Simulation summary

[linear response in PBEsol] marcasite-type copper diselenide: λ_ep = 0.49
[r2SCAN+rVV10] Ba2Se3S (Fmm2): net spin moment = 0.00 μB/atom
[HSE06] scheelite-type lead tungstate (remark: without LO-TO splitting): ω_max(Γ) = 943 cm⁻¹; vs lab value: highest zone-centre phonon 906 cm⁻¹ (scheelite, 300 K, Raman scattering)
[HSE06] NaLuMg(CN2)F4 (No. 62): theoretical minimum direct band gap = 5.23 eV
[r2SCAN] Cs3MgH4F (No. 140): net spin moment = 0.00 μB/atom
[linear response in PBEsol] Li2PdSi2 (lithium palladium silicide) (No. 141): λ_ep = 0.43
[rev-vdW-DF2] Zr5Te2 (zirconium telluride) (No. 139): density ρ = 6.94 g/cm³, electronic density of states at the Fermi level N(E_F) = 0.61 per eV per atom
[r2SCAN, from the Fermi surface] BaHf4Se8 (barium hafnium selenide) (No. 166): average plasma frequency = 2.80 eV
[r2SCAN+rVV10, from the optical spectrum] ThAsSe (No. 129): plasma frequency of the conduction electrons = 5.04 eV
[self-consistent phonons (a learned potential corrected by PBEsol, on DFT's structure as the potential relaxed it when warm)] ordered Cs1.5Na0.5Te (No. 63), temperature: 300: SCPH static-limit frequency of the lowest superlattice phonon at 300 K with a potential corrected to the PBEsol level = 11 cm⁻¹, static ω_min of the cell-doubling modes (SCPH, 300 K, PBEsol-corrected potential) = 11 cm⁻¹, static frequency of the lowest zone-center optical phonon at 300 K (SCPH, PBEsol-corrected potential) = 26 cm⁻¹, SCPH anharmonicity parameter σ at 300 K with a PBEsol-corrected interatomic potential = 0.35, atomic volume at 300 K from SCPH with a PBEsol-corrected machine-learning potential = 49.55 A^3/atom, lattice vibrational contribution to the free energy at 300 K within SCPH on a PBEsol-corrected potential = -98.2 meV/atom
[GW (G0W0 from r2SCAN)] PtGeO4 (Fdd2): theoretical band-gap energy = 2.67 eV
[r2SCAN] ordered Na0.5Li2.5Sn2 (No. 160): width of the spectral range with hyperbolic behavior = 0.00 eV, chroma C* = 6, lightness index L* = 71, a* = 0.00, CIE 1976 colour parameter b* = -6, plasma energy (minimum over polarisation directions) = 2.46 eV